DFT results

At the r²SCAN+D3(BJ)-ATM level, SnPt2S3Se3 (P3m1, trigonal) (ε_biax = -0.8% in the (0001) plane) shows an effective mass of electrons of 0.50 m0.
According to PET-OMat-S (machine-learned potential), double perovskite Cs2NaScCl6 (Fm-3m) has a B0 of 18 GPa.
Experiment gives unstrained Ga2S3 (Cc) a band gap of 3.2 eV. According to HSE, gallium sesquisulfide (I41md, tetragonal) (under uniaxial strain of +1% in the [001] direction) has a calculated band-gap energy of 3.7 eV.
At the GGA-PBEsol level, Sc3Si (Pm-3m, cubic) shows a DOS near EF (about ±0.4 eV) of 1.350 states/eV per atom.
At the EV93 level, Co2AgPd (P21/m, monoclinic) shows a DOS near EF (about ±0.2 eV) of 0.784 states/eV per atom, a spin polarization near the Fermi level of -64.27 % and a largest local spin magnetic moment μ_spin of 1.853 Bohr magnetons.
According to SG4, Y3B (R-3m, rhombohedral) has a DOS near EF (about ±0.2 eV) of 1.609 states/eV per atom and an average Fermi velocity of 2.002 10⁵ m/s.
According to GGA-PBEsol, Fe3Al2Sn (P-3m1, trigonal) has a net spin moment of 0.2 Bohr magnetons per atom.
At the GGA-PBEsol level, Ca3GeSe4 (P4/mmm, tetragonal) shows a hole effective mass mh* harmonically averaged over directions of 0.157 m0, a polycrystalline shear modulus in the Voigt-Reuss-Hill approximation of 34.86 GPa, a modulus of elasticity (Hill average) of 86.33 GPa, a C11 of 102.7 GPa and a C12 of 46.30 GPa.
According to HISS, Mo3Ru2Cu3 (R32, rhombohedral) (remark: without LO-TO splitting) has an ω_max(Γ) of 310 1/cm.
At the GGA-PBEsol level, AgCo4 (I4/m, tetragonal) (ε_biax = -3% in the (001) plane) shows a mean atomic volume of 11 Å³/atom.
At the MACE-MPA-0 (machine-learned potential) level, HoNi3B2 (P6/mmm, hexagonal) (remark: not the ground state) shows a mean atomic volume of 11 Å³/atom.
According to optPBE-vdW, LiGe2P3 (Cc, monoclinic) has a ΔEf of -0.2 eV/atom.
According to r²SCAN, Hf3SiO8 (I-42m, tetragonal) has a mean atomic volume of 11 Å³/atom.
At the r²SCAN level, lead ferrotantalate (P4/mmm, tetragonal) (ε_biax = -3.6% in the (110) plane, all other strains zero) (remark: not the ground state) shows a net spin moment of 0.5 Bohr magnetons per atom.
At the HSE level, ZrAu3S4 (P-43m, cubic) (remark: doubtful: it includes the strain energy of another functional's geometry) shows a ΔEf of -0.4 eV/atom.
According to PET-OMAD-S (machine-learned potential), GaAl3BN5 (R3m, rhombohedral) has a B0 of 209 GPa.
According to MVS, W2V2CN3 (Cmmm, orthorhombic) has a calculated band-gap energy of 0.0 eV.
At the DFT-LDA level, NbMnPtAl (F-43m) shows a calculated band-gap energy of 0.0 eV.
In the lab, MgS (Fm-3m) shows a volume of 17.61 Å³/atom (diffraction). According to HSE, NiAs-type MgS (P63/mmc) has a mean atomic volume of 18 Å³/atom.
At the PET-OMat-S (machine-learned potential) level, Nb3WS6 (R3, rhombohedral) shows a ΔEf of -0.8 eV/atom.
According to r²SCAN, Rb3CoH6 (Fm-3m, cubic) (ε_biax = -1.2% in the (111) plane) has a calculated band-gap energy of 2.6 eV.
According to GGA-PBEsol, AuAlS2 (I-42d, tetragonal) has a mean atomic volume of 21 Å³/atom.
According to PBEsol+DMFT, CaCuFeGe2 (I-4m2) (+1.2% biaxial strain in the (001) plane) (remark: not the ground state) has a calculated band-gap energy of 0.0 eV.
At the r²SCAN+D3(BJ) level, C8H10N2O6 (P1, triclinic) (remark: doubtful) shows an effective mass of electrons of 5.25 m0.